Q: What does HSE06 give for Cu₂Rh₅ in Immm (+2.4% uniaxial strain along [001])?
A: The electronic DOS in a window of about ±0.2 eV centered on the Fermi energy is 0.755 states/eV per atom, the energy difference ΔE with respect to the unstrained lattice is 5.604 meV/atom and the uniaxial stress (tension positive) is 5.487 GPa.

Q: What does WC give for MoFeCa₂O₆ in I4/m (on the lattice of Sr2FeMoO6)?
A: The electronic DOS in a window of about ±0.2 eV centered on the Fermi energy is 0.207 states/eV per atom, the electron spin polarization in an energy window around E_F is -100 % and the maximum site-projected spin moment is 3.696 μB.
As measured, unstrained MoFeCa2O6 (P21/c) has an ordered moment of 4 μB (for Fe, neutron diffraction).

Task: estimate the OFR2 result for SrMgAl4 in F-43m.
Answer: electronic DOS in a window of about ±0.2 eV centered on the Fermi energy 0.460 states/eV per atom

Task: estimate the MS2 result for WYP₃ in Cmcm.
Answer: electronic DOS in a window of about ±0.2 eV centered on the Fermi energy 0.247 states/eV per atom

Q: What does HSE06 give for Pt₆Zr₂B in Fm3̄m (on the lattice of V2Pt6B)?
A: The electronic DOS in a window of about ±0.2 eV centered on the Fermi energy is 0.728 states/eV per atom.

Q: What does WC give for Pt₂YGe₂ in P4/nmm (at 3 GPa)?
A: The electronic DOS in a window of about ±0.2 eV centered on the Fermi energy is 0.520 states/eV per atom.

Task: estimate the PBEsol result for Ni₇Co₃ in C2/m.
Answer: electronic DOS in a window of about ±0.2 eV centered on the Fermi energy 1.274 states/eV per atom, electron spin polarization in an energy window around E_F -75.76 % and maximum site-projected spin moment 1.714 μB

Task: estimate the r²SCAN+rVV10 result for L10 PtNi in P4/mmm.
Answer: electronic DOS in a window of about ±0.2 eV centered on the Fermi energy 0.989 states/eV per atom, average Fermi velocity 4.150 10⁵ m/s, electron spin polarization in an energy window around E_F -61.41 % and maximum site-projected spin moment 0.937 μB
When Ni0.5Pt0.5 (alloy, Fm-3m) is measured, the ordered moment is 0.28 μB (for Ni, magnetic diffuse neutron scattering).

Q: What does PBEsol give for D022 NbAl3 in I4/mmm (-2% biaxial strain in the (110) plane)?
A: The electronic DOS in a window of about ±0.2 eV centered on the Fermi energy is 0.156 states/eV per atom, the average Fermi velocity is 2.900 10⁵ m/s, the energy difference ΔE with respect to the unstrained lattice is 14.10 meV/atom and the direction-averaged in-plane stress σ_ip (positive for tension) is -7.520 GPa.

Q: What does LDA give for Al₄Fe₅Mn in P4/mmm?
A: The electronic DOS in a window of about ±0.2 eV centered on the Fermi energy is 1.106 states/eV per atom, the electron spin polarization in an energy window around E_F is -3.71 % and the maximum site-projected spin moment is 1.509 μB.

Q: What does HSE06 give for Mo₈Cu in I4/mmm (+0.5% uniaxial strain along [110])?
A: The electronic DOS in a window of about ±0.2 eV centered on the Fermi energy is 0.581 states/eV per atom, the energy difference ΔE with respect to the unstrained lattice is 0.209 meV/atom and the uniaxial stress (tension positive) is 0.881 GPa.

Q: What does r2SCAN give for FeRh2Ge in Fm-3m?
A: The electronic DOS in a window of about ±0.2 eV centered on the Fermi energy is 1.100 states/eV per atom, the average Fermi velocity is 2.152 10⁵ m/s, the electron spin polarization in an energy window around E_F is -56.44 % and the maximum site-projected spin moment is 3.239 μB.

Task: estimate the r2SCAN result for PtLi7 in Fm-3m (on the lattice of PtAg7).
Answer: electronic DOS in a window of about ±0.2 eV centered on the Fermi energy 0.348 states/eV per atom

Q: What does PBEsol give for Hf2FeSi in I-4m2?
A: The electronic DOS in a window of about ±0.2 eV centered on the Fermi energy is 0.749 states/eV per atom and the total-energy difference E − E_Cmcm is 15.19 meV/atom.

Task: estimate the PBEsol result for SnAsO₄ in I4̄m2.
Answer: electronic DOS in a window of about ±0.2 eV centered on the Fermi energy 0.150 states/eV per atom

Task: estimate the PBEsol result for Mo2N in I41/amd.
Answer: electronic DOS in a window of about ±0.2 eV centered on the Fermi energy 0.690 states/eV per atom

Task: estimate the HSE06 result for Al₄N₂PAs in R3m.
Answer: electronic DOS in a window of about ±0.2 eV centered on the Fermi energy 0.055 states/eV per atom

Task: estimate the PBEsol result for Au₃Mn in Pm3̄m (remark: not the ground state).
Answer: electronic DOS in a window of about ±0.2 eV centered on the Fermi energy 0.589 states/eV per atom, average Fermi velocity 5.408 10⁵ m/s, electron spin polarization in an energy window around E_F -46.39 %, Hill shear modulus 26.27 GPa, VRH Young's modulus 74.61 GPa and elastic modulus C11 177.9 GPa

Q: What does PBEsol give for NiPtCoRu₃ in P4mm (on the lattice of Fe3CoPtNi)?
A: The electronic DOS in a window of about ±0.2 eV centered on the Fermi energy is 1.201 states/eV per atom, the electron spin polarization in an energy window around E_F is -6.77 % and the maximum site-projected spin moment is 0.967 μB.

Q: What does r²SCAN+rVV10 give for PbPt₅P in P4/mmm (+2.4% biaxial strain in the (110) plane)?
A: The electronic DOS in a window of about ±0.2 eV centered on the Fermi energy is 0.357 states/eV per atom, the energy difference ΔE with respect to the unstrained lattice is 20.80 meV/atom and the direction-averaged in-plane stress σ_ip (positive for tension) is 8.149 GPa.

Task: estimate the vdW-DF-cx result for WN in Pnma.
Answer: electronic DOS in a window of about ±0.2 eV centered on the Fermi energy 0.418 states/eV per atom

Task: estimate the HSE06 result for CuAgCo₂ in P4mm.
Answer: electronic DOS in a window of about ±0.2 eV centered on the Fermi energy 0.267 states/eV per atom, electron spin polarization in an energy window around E_F -22.41 % and maximum site-projected spin moment 2.161 μB

Task: estimate the r2SCAN result for Ni2Cu2InSn in P-6m2.
Answer: electronic DOS in a window of about ±0.2 eV centered on the Fermi energy 0.331 states/eV per atom

Q: What does vdW-DF3-opt1 give for PtAgF6 in R-3 (at 4 GPa) (remark: doubtful: a missing or small moment may come from starting with too little spin, or none)?
A: The electronic DOS in a window of about ±0.2 eV centered on the Fermi energy is 0.918 states/eV per atom.